We ran r2SCAN+rVV10 shifted to the HSE06 gap on Ag2Br6Re in R-3, no. 148 and found that its ordinary refractive index at 589 nm is 2.56 and its refractive index n in the crystallographic c direction at λ = 589 nm is 2.35. We ran r2SCAN+rVV10 shifted to the HSE06 gap on GeI4Sr4 in C2/m, no. 12 and found that its refractive index for 589 nm light polarised parallel to the b-axis is 2.54, its principal refractive index at 589 nm (axis inclined 7° to c) is 2.79 and its refractive index at 589 nm nearly normal to the bc plane is 2.95. We ran r2SCAN shifted to the HSE06 gap on Li2O6TeZr in R3, no. 146 and found that its ordinary refractive index at 589 nm is 1.95 and its refractive index n in the crystallographic c direction at λ = 589 nm is 1.96. We ran r2SCAN shifted to the HSE06 gap on In2IrO6 in Pnnm and found that its refractive index n_a at 589 nm is 2.76, its refractive index for 589 nm light polarised parallel to the b-axis is 4.75 and its refractive index n in the crystallographic c direction at λ = 589 nm is 2.41. When chalcomenite (CuSeO3·2H2O) is calculated with r2SCAN shifted to the HSE06 gap, the refractive index n_a at 589 nm is 1.74, the refractive index for 589 nm light polarised parallel to the b-axis is 1.75 and the refractive index n in the crystallographic c direction at λ = 589 nm is 1.73. As measured, it has a refractive index of 1.732 (chalcomenite, at 589 nm). We ran r2SCAN+rVV10 shifted to the HSE06 gap on AsCl2Hg2 in C2/m, no. 12 and found that its principal refractive index at 589 nm (axis inclined 31° to c) is 2.58, its refractive index for 589 nm light polarised parallel to the b-axis is 2.82 and its refractive index at 589 nm in a direction 38° from the a axis is 2.84. We ran r2SCAN+U shifted to the HSE06 gap on MnO8P2V in P21/m, no. 11 and found that its refractive index at 589 nm in a direction 42° from the a axis is 1.77, its refractive index for 589 nm light polarised parallel to the b-axis is 1.68 and its principal refractive index at 589 nm (axis inclined 43° to c) is 2.58. We ran r2SCAN+rVV10 shifted to the HSE06 gap on Br6InPb2Tl in R3, no. 146 and found that its ordinary refractive index at 589 nm is 2.33 and its refractive index n in the crystallographic c direction at λ = 589 nm is 2.25. We ran r2SCAN+U shifted to the HSE06 gap on Cr3MgO24S3Se3 in P1, no. 1 and found that its index of refraction at 589 nm almost perpendicular to the ab-plane is 1.17, its refractive index at 589 nm in a direction 19° from the a axis is 1.74 and its RI at 589 nm (vibration direction 46° from b) is 1.79. When CuF8KPb2 in P-1, no. 2 is calculated with r2SCAN shifted to the HSE06 gap, the RI at 589 nm (vibration direction 33° from b) is 0.57, the refractive index at 589 nm in a direction 45° from the a axis is 1.38 and the principal refractive index at 589 nm (axis inclined 43° to c) is 1.69. When NiO4S in Cmcm, no. 63 is calculated with r2SCAN+U shifted to the HSE06 gap, the refractive index n_a at 589 nm is 1.74, the refractive index for 589 nm light polarised parallel to the b-axis is 1.75 and the refractive index n in the crystallographic c direction at λ = 589 nm is 1.77. In the lab, it shows a refractive index of 1.723 (powder, at 589 nm, greatest principal value, grain immersion in white light) and a refractive index of 1.695 (powder, at 589 nm, least principal value, grain immersion in white light). When Bi2CaF8 in I4/mmm, no. 139 is calculated with r2SCAN shifted to the HSE06 gap, the ordinary refractive index at 589 nm is 1.70 and the refractive index n in the crystallographic c direction at λ = 589 nm is 1.67. We ran r2SCAN+rVV10 shifted to the HSE06 gap on Cd2Rb2SeTe2 in C2/m, no. 12 and found that its principal refractive index at 589 nm (axis inclined 14° to c) is 2.49, its refractive index at 589 nm in a direction 18° from the a axis is 2.65 and its refractive index for 589 nm light polarised parallel to the b-axis is 2.70. We ran r2SCAN shifted to the HSE06 gap on Bi2CaO6Tc in P21/c, no. 14 and found that its refractive index for 589 nm light polarised parallel to the b-axis is 2.51, its principal refractive index at 589 nm (axis inclined 52° to c) is 2.52 and its refractive index at 589 nm in a direction 18° from the a axis is 2.56. We ran r2SCAN shifted to the HSE06 gap on La5S8Tl in I-4, no. 82 and found that its ordinary refractive index at 589 nm is 2.94 and its refractive index n in the crystallographic c direction at λ = 589 nm is 2.91. We ran r2SCAN shifted to the HSE06 gap on AgF4Sr in I41/a, no. 88 and found that its ordinary refractive index at 589 nm is 1.72 and its refractive index n in the crystallographic c direction at λ = 589 nm is 1.53. When KO4PuSr in Cm, no. 8 is calculated with r2SCAN shifted to the HSE06 gap, the refractive index n in the crystallographic c direction at λ = 589 nm is 1.91, the refractive index for 589 nm light polarised parallel to the b-axis is 1.98 and the index of refraction for 589 nm light polarized perpendicular to the bc-plane is 2.02. We ran r2SCAN+rVV10 shifted to the HSE06 gap on C13H9NOS in P21, no. 4 and found that its refractive index at 589 nm in a direction 30° from the a axis is 1.60, its principal refractive index at 589 nm (axis inclined 35° to c) is 2.21 and its refractive index for 589 nm light polarised parallel to the b-axis is 2.31. When BiCsSr in P4/nmm, no. 129 is calculated with r2SCAN shifted to the HSE06 gap+SOC, the ordinary refractive index at 589 nm is 3.30 and the refractive index n in the crystallographic c direction at λ = 589 nm is 3.23. We ran r2SCAN shifted to the HSE06 gap on Cs2Mo3O12Te in P63, no. 173 and found that its ordinary refractive index at 589 nm is 2.19 and its refractive index n in the crystallographic c direction at λ = 589 nm is 2.18. When Br2I4K2Th in C2/m, no. 12 is calculated with r2SCAN+rVV10 shifted to the HSE06 gap, the refractive index at 589 nm in a direction 24° from the a axis is 1.94, the principal refractive index at 589 nm (axis inclined 12° to c) is 2.02 and the refractive index for 589 nm light polarised parallel to the b-axis is 2.02. We ran r2SCAN+rVV10 shifted to the HSE06 gap on CuPt-ordered InGaAs2 in R3m and found that its ordinary refractive index at 589 nm is 3.96 and its refractive index n in the crystallographic c direction at λ = 589 nm is 3.91. When ClLuS in Pmmn, no. 59 is calculated with r2SCAN+rVV10 shifted to the HSE06 gap, the refractive index n_a at 589 nm is 2.18, the refractive index for 589 nm light polarised parallel to the b-axis is 2.29 and the refractive index n in the crystallographic c direction at λ = 589 nm is 2.08. We ran r2SCAN+rVV10 shifted to the HSE06 gap on C2H5Li2NO6S in Pna21, no. 33 and found that its refractive index n_a at 589 nm is 1.55, its refractive index for 589 nm light polarised parallel to the b-axis is 1.57 and its refractive index n in the crystallographic c direction at λ = 589 nm is 1.63.